Calculated properties

Compound  Space group  Case  Theory  Remark  Result  lab value
ilmenite-type lithium niobate  R-3  +0.75% uniaxial strain along [1-100]  r²SCAN  doubtful  CBM effective mass 2.60 m_e  -
MgIn2SeSTe2  P1  P1 order with 50% unlike pairs  PBE0+SOC  doubtful: it includes the strain energy of another functional's geometry  energy relative to the P1 ordering with 67% unlike pairs 16.80 meV atom⁻¹  -
MnRuCl6  C2/m  on the lattice of MnRuBr6  r2SCAN+rVV10  -  average nearest-neighbor distance 2.365 angstrom; mean distance d_avg of the 2 nearest atoms from the Cl site 2.502 angstrom  -
Sc3Ni2Cd  P4/mmm  -  HSEsol  -  calculated electronic band gap 0.00 eV  -
LaFCl2  P6_3/mmc  -  HSE06+D3  -  calculated direct gap Eg,dir 6.025 eV  -
CrCo2Ir2ZnGa2  P4mm  -  rVV10  doubtful: it includes the strain energy of another functional's geometry  formation energy from the elements -0.17 eV atom⁻¹  -
Al2SSe2  Cc  +0.5% uniaxial strain along [001]  HSE  -  calculated electronic band gap 3.70 eV  -
ilmenite-type magnesium metasilicate  -  +1.5% biaxial strain in the (11-20) plane  PET-OMAD-S+D3(BJ) (machine-learned potential)  -  atomic volume 8.9 Å³/atom  unstrained MgSiO3 (R-3): volume = 8.75 Å³/atom (diffraction)
Mn2Ag5Ga  Pbam  -  PET-OMat-S (machine-learned potential)  not the ground state  atomic volume 17.0 Å³/atom  -
WZ aluminum arsenide  -  +1% uniaxial strain along [0001]  PBEsol+D3  -  atomic volume 23.1 Å³/atom  unstrained AlAs (F-43m): volume = 22.67 Å³/atom (diffraction)
BaLi2SiS3Se  P1  -  HSE  -  strong-absorption onset (α = 10 μm⁻¹) 4.879 eV; reflectivity at 589 nm 14.06 %; n at 589 nm 2.200; Im(ñ) at 589 nm 0.000; n at 193 nm 2.747; Im(ñ) at 193 nm 1.405  -
CoNi4Cu3  Cmmm  on the lattice of CoNi4Ag3  HISS  -  calculated electronic band gap 0.00 eV  -